{"formula": "Co₅RuZrGe₆", "sg": "No. 35", "xc": "PET-OMat-S (machine-learned potential)", "formation energy [eV per atom]": -0.32}
{"formula": "TaZrSi₂", "sg": "No. 47", "xc": "PW91", "remark": "doubtful: it includes the strain energy of another functional's geometry", "formation energy [eV per atom]": -0.34}
{"formula": "MgGeZn2O4", "sg": "P-42m", "xc": "PBE", "formation energy [eV per atom]": -1.50}
{"formula": "NiCoRu₂Si₈", "sg": "No. 160", "xc": "RPBE", "remark": "doubtful: it includes the strain energy of another functional's geometry", "formation energy [eV per atom]": -0.30}
{"formula": "TaSiC2", "sg": "R3m", "xc": "PET-OMat-S (machine-learned potential)", "formation energy [eV per atom]": 0.06}
{"formula": "RbBr", "sg": "P63/mmc", "experimental value": "RbBr (Fm-3m): formation enthalpy = -389.2 kJ/mol (298 K, thermochemical table)", "xc": "revPBE+D3(BJ)", "formation energy [eV per atom]": -1.95}
{"formula": "BiAsTe", "sg": "No. 156", "xc": "PET-OMAD-S (machine-learned potential)", "remark": "doubtful: it includes the strain energy of another functional's geometry", "formation energy [eV per atom]": -0.05}
{"formula": "Ti₂Pb₂Te₅", "sg": "No. 164", "xc": "LDA", "remark": "doubtful: it includes the strain energy of another functional's geometry", "formation energy [eV per atom]": -0.43}
{"formula": "Al₂Ga₃NAs₄", "sg": "No. 160", "xc": "LDA", "remark": "doubtful: it includes the strain energy of another functional's geometry", "formation energy [eV per atom]": -0.30}
{"formula": "AlScBi₂O₆", "sg": "No. 123", "xc": "PBE", "formation energy [eV per atom]": -1.99}
{"formula": "NbTaSe₅", "sg": "No. 107", "xc": "PET-OMat-S (machine-learned potential)", "formation energy [eV per atom]": -0.25}
{"formula": "Sr₂SbCl", "sg": "No. 156", "xc": "PET-OMat-S (machine-learned potential)", "formation energy [eV per atom]": -1.60}